Simulation summary

Measurements on unstrained GaN (P63mc) find a band gap of 3.42 eV (direct). Within PBE+D3(BJ), wurtzite GaN (space group P63mc) (+3% biaxial strain in the (11-20) plane) is found to have a calculated band gap of 1.32 eV.
Experiment gives ScN (Fm-3m) a bulk modulus of 221 GPa (powder, synchrotron XRD in a diamond anvil cell to 53.9 GPa). ScN (space group P6₃mc) (in the unit cell of InN) was studied in DFT-PBEsol, where its bulk modulus equals 100 GPa.
Within PW91, MnFe₃N (space group P4/mmm) (under +6.75% shear between [001] and [110]) is found to have a net magnetic moment of 1.87 μB per atom.
Within DFT-PBEsol, Cs₂Pb₂Br₃I₃ (space group Pmmm) is found to have a lattice constant a of 5.846 Å, a lattice constant b of 6.080 Å, a lattice constant c of 12.57 Å, a density of 4.834 g/cm³, a mean distance to the nearest neighbour of 3.242 Å and a shortest distance from Cs to its first shell of neighbours of 4.196 Å.
SrMnSi₂ (space group I4/mmm) was studied in MACE-MPA-0 (machine-learned potential), where its volume equals 20.8 Å³ per atom.
ordered Si₁.₅Ge₀.₅C (space group P3m1) was studied in RPBE, where its density of states within about 0.2 eV of the Fermi level equals 0.248 states/eV per atom.
Within DFT-PBE, In₇GaP₄As₄ (space group Pmm2) (biaxial ε∥ = -0.8%, (001) plane) is found to have a lattice constant a of 8.433 Å, a lattice constant b of 8.459 Å, a lattice constant c of 6.065 Å, a density of 4.978 g/cm³, a mean distance to the nearest neighbour of 2.552 Å and a shortest distance from As to its first shell of neighbours of 2.503 Å.
cubic V₃Si (biaxial ε∥ = +1%, (001) plane) was studied in DFT-PBE, where its density of states within about 0.2 eV of the Fermi level equals 1.473 states/eV per atom, its energy relative to the unstrained cell equals 1.068 meV/atom and its mean in-plane stress, positive in tension equals 2.459 GPa.
Within DFT-PBEsol, HfCd₂ (space group P6₃/mmc) (biaxial ε∥ = -1%, (0001) plane) is found to have a lattice constant a of 5.538 Å, a lattice constant c of 8.989 Å, a density of 11.22 g/cm³, a mean distance to the nearest neighbour of 2.881 Å, a shortest distance from Cd to its first shell of neighbours of 2.680 Å and a longest distance from Cd to its first shell of neighbours of 3.229 Å.
Within DFT-PBEsol, Y₂ScGaN₄ (space group R-3m) (-4.5% uniaxial deformation along [1-100], cell otherwise fixed) (remark: doubtful) is found to have a mean electron effective mass of 0.27 electron masses.
CuGaO₂ (space group P3m1) was studied in DFT-PBEsol, where its net magnetic moment equals 0.03 μB per atom.
Ag₃CuIn₈ (space group C222) was studied in DFT-PBE, where its volume equals 22.7 Å³ per atom.
Within PBE+D3, GaAlPSb (space group P3m1) is found to have a formation energy of -0.28 eV per atom.
KScAlTaO₆ (space group P4mm) was studied in DFT-PBE, where its volume equals 11.8 Å³ per atom.
YScAlN₃ (space group Cm) was studied in PET-OMat-S (machine-learned potential), where its bulk modulus equals 160 GPa.
ordered W₀.₇₅Mo₀.₂₅O₃ (space group I4mm) (biaxial ε∥ = +1%, (001) plane) was studied in DFT-PBEsol (remark: doubtful), where its energy relative to the unstrained cell equals 3.704 meV/atom.